Calculated properties

* AgTe2 (space group Pa-3): r2SCAN+rVV10 bulk modulus B 50 GPa
* KGeH2 (space group P1): r2SCAN bulk modulus B 14 GPa
* SrAu2In2 (space group Pnma): PBEsol bulk modulus B 66 GPa
* Li2S (space group P63/mmc): r2SCAN bulk modulus B 41 GPa [lab value: Li2S (Fm-3m): bulk modulus = 52 GPa]
* Ge5Si11 (space group P1): r2SCAN bulk modulus B 89 GPa
* Mg2Ge3O8 (space group C2/m): r2SCAN bulk modulus B 162 GPa
* CuBe2GaS4 (space group I-42m): r2SCAN bulk modulus B 92 GPa
* Pt5InSi (space group P4/mmm): PBEsol bulk modulus B 228 GPa
* BaBS3 (space group P1): r2SCAN bulk modulus B 27 GPa
* Li2ZrS3 (space group C2/m): r2SCAN bulk modulus B 51 GPa
* BiMoO4 (space group Cmcm): r2SCAN bulk modulus B 136 GPa
* Th2SiN2 (space group I4/mmm): r2SCAN bulk modulus B 75 GPa
* YIn(AsO4)2 (space group I-4m2): r2SCAN bulk modulus B 142 GPa
* Mg2Pt4Si3 (space group Cmce): r2SCAN bulk modulus B 167 GPa
* Zn4Se3S (space group R3m): r2SCAN bulk modulus B 68 GPa
* GdFeO3-type YVO3: r2SCAN+U+rVV10 bulk modulus B 202 GPa
* vanadomalayaite (CaVSiO5): r2SCAN+U bulk modulus B 141 GPa
* Rb2MnF6 (space group P63mc): r2SCAN+U bulk modulus B 26 GPa
* KZnAs (space group P63/mmc): r2SCAN bulk modulus B 36 GPa
* Re2C (space group P63/mmc): r2SCAN bulk modulus B 425 GPa [lab value: bulk modulus = 375 GPa (single crystal, single-crystal XRD under compression)]
* YHfN2 (space group R-3m): r2SCAN bulk modulus B 223 GPa
* TiTe4 (space group P4/mcc): r2SCAN+rVV10 bulk modulus B 34 GPa
* HgTeO3 (space group P-1): r2SCAN bulk modulus B 32 GPa
* MnW(PO4)2 (space group P21/m): r2SCAN+U bulk modulus B 53 GPa
* NbAuAl2 (space group P4/mmm): r2SCAN bulk modulus B 155 GPa
* In3Te (space group R-3m): r2SCAN+rVV10 bulk modulus B 40 GPa
* ilmenite NaSbO3 (space group R-3): r2SCAN+rVV10 bulk modulus B 89 GPa
* MgAl2Se2S2 (space group R-3m): r2SCAN+rVV10 bulk modulus B 38 GPa
* Zr4N3 (space group C2/m): r2SCAN bulk modulus B 210 GPa
* AgMg2GaTe4 (space group I-42m): r2SCAN+rVV10 bulk modulus B 43 GPa
* BaVF6 (space group P-1): r2SCAN+U bulk modulus B 41 GPa
* WCoB (space group Pnma): r2SCAN bulk modulus B 357 GPa